DFT results

[HISS] Sr8RuIr3 in Pm-3m, No. 221: cell volume per atom = 32 Å3/atom
[DFT (PBEsol)] ordered HgS0.2Se0.8 in I4/mmm, No. 139: cell volume per atom = 22 Å3/atom
[r2SCAN meta-GGA] KMg2Cd2As3 in R-3m, No. 166: orientationally averaged effective hole mass (harmonic average) = 0.119 m0
[r2SCAN0] ordered Mg0.4Zn0.6O in I-4m2, No. 119: calculated energy gap = 4.2 eV; vs measured: Mg0.4Zn0.6O (alloy, wurtzite, P63mc): optical gap 4.35 eV (film, 298 K, approximate, excitonic absorption edge, barrier layers, optical transmittance)
[DFT (PBEsol)] NaPt2Se3 in R-3m: E_form = -0.5 eV per atom
[PET-OMat-S (machine-learned potential)] HfV2Si6 in C222, No. 21: E_form = -0.4 eV per atom
[vdW-DF-C09] HfS2 in R-3m, No. 166, uniaxially strained by +0.5% along [0001]: energy difference ΔE with respect to the unstrained lattice = 0.072 meV/atom, uniaxial tensile stress (negative in compression) = 0.197 GPa
[PET-OMat-S (machine-learned potential)] WMoSi3C5 in R3m, No. 160: wavenumber of the lowest-lying optical phonon at the Brillouin zone centre (negative if imaginary) = 57.71 cm^-1
[DFT (PBEsol)] CsInRuH6 in P312, No. 149: E_form = -0.2 eV per atom
[r2SCAN+D4] Li2MgZnN2 in R3m, No. 160, shear strain of +1.5% between the [11-20] and [1-100] directions: wavenumber of the lowest-lying optical phonon at the Brillouin zone centre (negative if imaginary) = 203.4 cm^-1, mean clamped-ion dielectric constant = 5.277, static refractive index n(0) averaged over directions = 2.297
[rSCAN] ScCuSe2 in P-3m1, No. 164: calculated energy gap = 0.4 eV
[DD-RSH-CAM] Cd2Zn4S3Se3 in P3m1, +1% biaxial strain in the (10-10) plane: calculated energy gap = 2.1 eV
[r2SCAN+SOC] ZnIr2Sn2 in C2/m, No. 12: mean density of states in a window of roughly ±0.4 eV centred on E_F = 0.399 states/eV per atom
[LDA+SOC] HfMo2SiC4 in P3m1, No. 156 (remark: doubtful: it includes the strain energy of another functional's geometry): E_form = 0.2 eV per atom
[DFT (PBEsol)] RbTaOI3Br in P1 (remark: doubtful): electron effective mass = 1.05 m0
[SCAN+rVV10] SrIn2P2 in P63/mmc, No. 194: cell volume per atom = 26 Å3/atom; vs measured: volume 25.86 Å³/atom (90 K, diffraction)
[r2SCAN meta-GGA] Sr2Bi2O7 in Imma, No. 74, -1% isotropic strain within the (010) plane (remark: without LO-TO splitting): highest Γ-point phonon frequency = 695 cm^-1
[TPSS] FrLiHgS2 in I-4m2, No. 119: E_form = -0.9 eV per atom
[DFT (PBEsol)] SrSn2S3 in P-3m1, No. 164, at the lattice parameters of CaSn2S3: calculated energy gap = 0.2 eV
[r2SCAN meta-GGA] wurtzite ZnS, -1% isotropic strain within the (10-10) plane: calculated energy gap = 2.8 eV; vs measured: unstrained ZnS (2H, P63mc): band gap 3.91 eV (2 K, gap at Gamma)
[PET-OMat-S (machine-learned potential)] SrCa3S4 in P4/mmm: cell volume per atom = 25 Å3/atom
[DFT (PBEsol)] CdZn3W4O16 in P2, No. 3: E_form = -2.0 eV per atom
[DFT (PBEsol)] ordered InP0.8Sb0.2 in R3m, No. 160 (remark: without LO-TO splitting): highest Γ-point phonon frequency = 318 cm^-1
[BEEF-vdW] BaCaOSe in P63mc, No. 186: K_0 = 41 GPa